Computed values

Task: estimate the r2SCAN+rVV10 result for Ti4CuN2 (Cmcm, orthorhombic).
Answer: formation energy -1.30 eV per atom

Task: estimate the r2SCAN result for the (130) surface of YAlGe (Cmcm).
Answer: work function 3.95 eV

Task: estimate the HSE06 result for Pr3NbO4I6 (P63/m, hexagonal) (remark: 4f levels left out).
Answer: calculated band gap 2.05 eV

Q: What does derived from HSE06, and from the study of self-trapping (r2SCAN, with the carrier's self-interaction removed), with any spin-orbit correction give for Li2MgTiO4 (I-42m)?
A: The calculated band gap, with any spin-orbit shift, less the depth of the self-trapped electron's level is 4.76 eV.

As measured, Sr2SiO4 (Pnma) has a density of 4.506 g/cm³ (orthorhombic).
Q: What does r2SCAN give for Sr2SiO4 (Pnma)?
A: The density is 3.96 g/cm³, the energy above competing phases is 52 meV/atom and the cohesive energy is 6.03 eV/atom.

Measurements on MnP4O11 (P-1) find a volume of 12.91 Å³/atom (diffraction).
Q: What does r2SCAN+U give for MnP4O11 (P-1, triclinic)?
A: The volume is 13.1 Å³ per atom.

Task: estimate the r2SCAN result for Cs2ZrGe3O9 (P63/m).
Answer: volume 16.8 Å³ per atom

Task: estimate the HSE06 result for Bi3InTa4O16 (P1).
Answer: calculated least direct gap 4.26 eV

Task: estimate the G₀W₀@r2SCAN result for ordered Hg0.125Cd0.875Te (F-43m, cubic).
Answer: calculated band gap by G0W0 1.44 eV

Task: estimate the G₀W₀@r2SCAN result for LaSbO3 (P21/m, monoclinic).
Answer: calculated excess of the least direct gap over the band gap by G0W0, before the exciton 0.05 eV

When Mg2SiO4 (Pnma) is measured, the band gap is 8.4 eV (forsterite, single crystal) and the density is 3.22 g/cm³ (olivine).
Q: What does r2SCANh give for forsterite (Mg2SiO4) (Pnma)?
A: The calculated least direct gap is 6.62 eV, the density is 3.26 g/cm³ and the energy above competing phases is -27 meV/atom.

As measured, Sr2Al2SiO7 (P-421m) has a formation enthalpy of -3.4035 eV/atom (298 K).
Task: estimate the r2SCAN result for Sr2Al2SiO7 (P21).
Answer: formation energy -3.33 eV per atom